CuZnBi in No. 216 by optB88-vdW => volume 21 A^3/atom
Cu in Fm-3m, +1% uniaxial strain along [001] by GFN1-xTB (tight binding) => volume 14 A^3/atom [experiment: unstrained Cu (Fm-3m): volume 11.50 Å³/atom (diffraction)]
InGa3N4 in No. 215, -1% uniaxial strain parallel to [110] by SevenNet-0 (machine-learned potential) => volume 13 A^3/atom
Rb2BaSn2Te4 in No. 12 by r²SCAN => volume 41 A^3/atom
rock-salt NaF in No. 225, under biaxial strain of +1.5% in the (111) plane by r²SCAN => volume 12 A^3/atom [experiment: unstrained NaF (Fm-3m): volume 12.49 Å³/atom (341 K, diffraction)]
dehydroxylated pyrophyllite (Al2Si4O11) in P-1, +1.5% uniaxial strain along [010] by HSE06+D3(BJ) => volume 13 A^3/atom [experiment: unstrained Al2Si4O11 (P-1): volume 13.02 Å³/atom (diffraction)]
In3GaN4 in Cm by r²SCAN => volume 15 A^3/atom
SrLaPt2Ge6 in No. 38 by HSE06 => volume 20 A^3/atom
ZrIrCoAl in No. 216 by HSE06 => volume 15 A^3/atom
La2Ag2O5 in C2/m by r²SCAN+D4 => volume 15 A^3/atom
InAsS4 in No. 82 by r²SCAN => volume 26 A^3/atom
CaAgCdSi2 in No. 119 by PBEsol => volume 20 A^3/atom